Calculated properties

According to DFT (PBE), Co2 Fe2 N1 in P4/mmm, #123 (at 7.5 GPa) (remark: doubtful) has a spin polarization near the Fermi level of -43.78 %.

According to SCAN, Nb1 O4 V1 in Cmmm, #65 (remark: doubtful: differences from other cells or methods may come from unequal k-meshes, smearings or other settings) has a spin polarization near the Fermi level of 81.78 %.

At the DFT (PBE) level, Hg2 Mn2 Se1 Te3 in P3m1, #156 (remark: doubtful) shows a spin polarization near the Fermi level of 6.89 %.

According to DFT (PBE), Ge2 Te5 V2 in P-3m1, #164 has a spin polarization near the Fermi level of 95.20 % and a maximum site-projected spin moment of 2.007 Bohr magnetons.

At the DFT (PBEsol) level, Hf2 N5 Ru2 V1 in I4/mmm, #139 (on the lattice of Hf2Ti2VN5) shows a spin polarization near the Fermi level of 25.18 % and a maximum site-projected spin moment of 0.785 Bohr magnetons.

At the MS2 level, cubic SrRuO3 in Pm-3m shows a spin polarization near the Fermi level of -65.74 % and a maximum site-projected spin moment of 1.337 Bohr magnetons. As measured, SrRuO3 (Pnma) has an ordered moment of 1.4 μB (for Ru, neutron powder diffraction).

According to DFT (PBEsol), Sr2RuNbO6 in P4/mmm (remark: doubtful) has a spin polarization near the Fermi level of -29.07 %.

According to PBE+D3(BJ), Mo1 S2 Se2 V1 in P3m1, #156 (+1.5% biaxial strain in the (0001) plane, other dimensions held) has a spin polarization near the Fermi level of -47.57 %, a maximum site-projected spin moment of 0.737 Bohr magnetons, an E_strained − E_unstrained of 5.416 meV/atom and a direction-averaged in-plane stress σip (positive for tension) of 3.309 GPa.

According to DFT-LDA, O6 Ru1 Sr2 Zr1 in P4/mmm, #123 has a spin polarization near the Fermi level of 5.65 %.

According to r2SCAN meta-GGA, VMn2Al in P42/mmc (remark: doubtful: the average over energy may be far from the value at the Fermi level itself, and can even change the other way) has a spin polarization near the Fermi level of -2.62 %.

At the DFT (PBEsol) level, Cr2MnP3 in P-3m1 (on the lattice of Cr2MnAs3) shows a spin polarization near the Fermi level of 15.18 % and a maximum site-projected spin moment of 2.603 Bohr magnetons.

At the DFT (PBE) level, Li8 O6 V1 in R-3, #148 (+1.5% biaxial strain in the (0001) plane) (remark: doubtful) shows a spin polarization near the Fermi level of 99.67 %.

According to WC, Al2 O6 Ti1 Y1 in P-3m1, #164 (+6.75% shear strain between [1-100] and [0001]) has a spin polarization near the Fermi level of 100 % and a maximum site-projected spin moment of 0.912 Bohr magnetons.

At the DFT (PBEsol) level, BaSrRu2O6 in P4/mmm (-1.5% biaxial strain in the (100) plane, other dimensions held) shows a spin polarization near the Fermi level of 6.87 %, an E_strained − E_unstrained of 8.713 meV/atom and a direction-averaged in-plane stress σip (positive for tension) of -6.939 GPa.

According to DFT (PBEsol), MnNi2Si in P42/mmc (remark: not the ground state) has a spin polarization near the Fermi level of -31.35 %, a maximum site-projected spin moment of 3.178 Bohr magnetons and a relative energy vs. Fm-3m ordering of 93.53 meV/atom.

At the DFT (PBEsol) level, Co4 Fe2 Ge1 Pb1 in P4/mmm, #123 shows a spin polarization near the Fermi level of -37.85 % and a maximum site-projected spin moment of 2.805 Bohr magnetons.

According to DFT (PBE), Co6 Ga2 Mn3 Sn1 in P-3m1, #164 (remark: doubtful: the average over energy may be far from the value at the Fermi level itself, and can even change the other way) has a spin polarization near the Fermi level of 11.40 %.

According to DFT (PBE), C2 Fe5 Sc1 Sn2 in I4/mmm, #139 (remark: not the ground state) has a spin polarization near the Fermi level of -14.59 % and a maximum site-projected spin moment of 1.844 Bohr magnetons.

At the DFT (PBE) level, Co3 Mn3 Pt2 in P4mm, #99 (remark: not the ground state) shows a spin polarization near the Fermi level of -35.83 % and a maximum site-projected spin moment of 3.476 Bohr magnetons.

According to r2SCAN meta-GGA, rutile MoO2 in P42/mnm has a spin polarization near the Fermi level of 99.99 % and a maximum site-projected spin moment of 1.895 Bohr magnetons.

At the DFT (PBE) level, Ba2 O6 Ru1 Sn1 in Fm-3m, #225 (remark: doubtful) shows a spin polarization near the Fermi level of -87.42 %.

At the vdW-DF level, Fe1 Li2 O3 in C2/m, #12 (-2% biaxial strain in the (001) plane) (remark: doubtful: the average over energy may be far from the value at the Fermi level itself, and can even change the other way) shows a spin polarization near the Fermi level of -99.86 %.

According to DFT (PBEsol), a sheet of NiO (on the lattice of SnO) has a spin polarization near the Fermi level of -30.68 %.

According to DFT (PBE), a two-dimensional crystal of S2 Se2 Sn1 V1 (remark: doubtful) has a spin polarization near the Fermi level of 44.15 % and a maximum site-projected spin moment of 0.728 Bohr magnetons.

At the r2SCAN meta-GGA level, CaIrO3 in Cmcm (at 12 GPa) shows a spin polarization near the Fermi level of -64.04 %.

At the optB86b-vdW level, Sr2ScReO6 in Fm-3m (remark: doubtful) shows a spin polarization near the Fermi level of 23.94 % and a maximum site-projected spin moment of 0.505 Bohr magnetons.

At the DFT (PBE) level, Hf1 O7 Ru1 Sr3 in I4mm, #107 (-0.8% biaxial strain in the (001) plane) shows a spin polarization near the Fermi level of -37.89 %, a maximum site-projected spin moment of 1.376 Bohr magnetons, an E_strained − E_unstrained of 1.451 meV/atom and a direction-averaged in-plane stress σip (positive for tension) of -2.111 GPa.

At the DFT-LDA level, Pd2Ni5 in R-3m (spins ferromagnetic) shows a spin polarization near the Fermi level of -63.55 % and a maximum site-projected spin moment of 0.762 Bohr magnetons.

According to DFT (PBE), Co1 Fe2 Ni1 in P4/mmm, #123 (remark: doubtful) has a spin polarization near the Fermi level of -68.79 %.

At the r2SCAN meta-GGA level, Ba2 O6 Ru1 Ti1 in Amm2, #38 (+1.5% biaxial strain in the (001) plane) shows a spin polarization near the Fermi level of -84.48 %.

At the DFT-LDA level, Fe2 Mn1 Ni8 Pt1 in Pmmm, #47 shows a spin polarization near the Fermi level of -23.74 % and a maximum site-projected spin moment of 3.008 Bohr magnetons.

At the DFT (PBE) level, Ba2 O6 Ru1 V1 in P4/mmm, #123 (+2% uniaxial strain along [110]) (remark: doubtful) shows a spin polarization near the Fermi level of -7.88 %.